Formula	Symmetry	Case	Functional	Remark	Result	measured
HfGeSi2O8	C2	-	DFT-PBEsol	doubtful	length of lattice vector a 7.427 Å; b 7.392 Å; lattice parameter c 7.346 Å; average of the 4 shortest interatomic distances from the Hf site 1.943 Å	-
tetragonal KCo₂SbAs	I4mm	-	DFT-PBEsol	-	length of lattice vector a 3.791 Å; lattice parameter c 14.28 Å; theoretical density 5.725 g/cc; average nearest-neighbor distance ⟨dNN⟩ 2.523 Å; minimum first-shell distance around Sb 2.469 Å; maximum first-shell Sb–neighbour separation r_max 2.469 Å	-
cubic MoCoSi	F4̄3m	-	DFT-PBE	-	length of lattice vector a 5.546 Å; theoretical density 7.124 g/cc; average nearest-neighbor distance ⟨dNN⟩ 2.401 Å	-
orthorhombic EuInO₂Cl	Cmcm	-	PBE+U	-	length of lattice vector a 6.120 Å; b 11.75 Å; lattice parameter c 6.047 Å	-
trigonal NaAg₂Br₂I	P3m1	+3% (112̄0) biaxial strain	DFT-PBEsol	-	length of lattice vector a 4.273 Å; lattice parameter c 10.28 Å; theoretical density 5.547 g/cc; average nearest-neighbor distance ⟨dNN⟩ 2.877 Å; minimum first-shell distance around Na 2.947 Å; maximum first-shell Na–neighbour separation r_max 3.263 Å	-
rhombohedral LaIr₃	R3̄m	pressurized to 4 GPa	DFT-r2SCAN	-	length of lattice vector a 5.356 Å; lattice parameter c 26.44 Å; theoretical density 16.28 g/cc; average nearest-neighbor distance ⟨dNN⟩ 2.739 Å; minimum first-shell distance around La 3.093 Å; maximum first-shell La–neighbour separation r_max 3.695 Å	LaIr3 (rhombohedral PuNi3 type, R-3m) at ambient pressure: a = 5.32, c = 26.34 Å (hexagonal setting, diffraction)
rhombohedral ordered In₀.₈Ga₀.₂As	R3m	-	DFT-PBEsol	-	length of lattice vector a 4.249 Å; lattice parameter c 52.08 Å; theoretical density 5.527 g/cc; average nearest-neighbor distance ⟨dNN⟩ 2.579 Å; minimum first-shell distance around Ga 2.456 Å; maximum first-shell Ga–neighbour separation r_max 2.557 Å	-
orthorhombic ZrTiN	Pmn2₁	-	DFT-PBE	-	length of lattice vector a 3.176 Å; b 5.203 Å; lattice parameter c 5.200 Å; theoretical density 5.916 g/cc; average nearest-neighbor distance ⟨dNN⟩ 2.152 Å	-
CuAu-I ordered InGaAs2	P-4m2	at 3 GPa	DFT-PBEsol	-	length of lattice vector a 4.085 Å; lattice parameter c 5.817 Å; theoretical density 5.720 g/cc; average nearest-neighbor distance ⟨dNN⟩ 2.475 Å; minimum first-shell distance around As 2.441 Å; maximum first-shell As–neighbour separation r_max 2.578 Å	-
monoclinic Mg₅ZnO₆	C2/m	-2.4% (001) biaxial strain	DFT-PBEsol	-	length of lattice vector a 15.13 Å; b 2.915 Å; lattice parameter c 5.227 Å; theoretical density 4.297 g/cc; average nearest-neighbor distance ⟨dNN⟩ 2.059 Å; minimum first-shell distance around Mg 2.052 Å	-
CaCu5-type LaCo5	P6/mmm	-0.5% uniaxial strain along [1-100]	DFT-PBEsol	-	length of lattice vector a 4.912 Å; lattice parameter c 3.930 Å; theoretical density 8.736 g/cc; average nearest-neighbor distance ⟨dNN⟩ 2.491 Å; minimum first-shell distance around Co 2.416 Å; maximum first-shell Co–neighbour separation r_max 2.470 Å	unstrained LaCo5 (CaCu5 type, P6/mmm): density 8 g/cm³; unstrained LaCo5 (P6/mmm): a = 5.108, c = 3.95 Å (degassed, hydrogen removed)
orthorhombic Nb₃VCN₃	Pmm2	+1% strain applied along the [010] axis	DFT-PBE	-	length of lattice vector a 3.079 Å; b 4.418 Å; lattice parameter c 6.194 Å; theoretical density 7.562 g/cc; average nearest-neighbor distance ⟨dNN⟩ 2.143 Å; minimum first-shell distance around Nb 2.147 Å	-
WC-type MoP	-	-	DFT-PBE	-	length of lattice vector a 3.241 Å; lattice parameter c 3.195 Å; theoretical density 7.251 g/cc; average nearest-neighbor distance ⟨dNN⟩ 2.460 Å; minimum first-shell distance around P 2.460 Å; maximum first-shell P–neighbour separation r_max 2.460 Å	a = 3.222, c = 3.191 Å (hexagonal), density 7.34 g/cm³
O3-type NaCrS₂	-	-	DFT-PBEsol	-	length of lattice vector a 3.538 Å; lattice parameter c 19.23 Å; theoretical density 3.324 g/cc; average nearest-neighbor distance ⟨dNN⟩ 2.505 Å; minimum first-shell distance around Cr 2.401 Å; maximum first-shell Cr–neighbour separation r_max 2.401 Å	a = 3.53, c = 19.57 Å (F5_1 type), density 3.3 g/cm³ (caswellsilverite, calculated from cell, X-ray)
orthorhombic Li₄GeS₃O	Cmc2₁	-	DFT-PBE	-	length of lattice vector a 9.503 Å; b 8.784 Å; lattice parameter c 7.122 Å; theoretical density 2.375 g/cc; average nearest-neighbor distance ⟨dNN⟩ 2.065 Å	-
cubic Sr₂ZnMoO₆	-	pressurized to 7.5 GPa	DFT-PBE	-	length of lattice vector a 7.886 Å; theoretical density 5.857 g/cc; average nearest-neighbor distance ⟨dNN⟩ 2.095 Å	-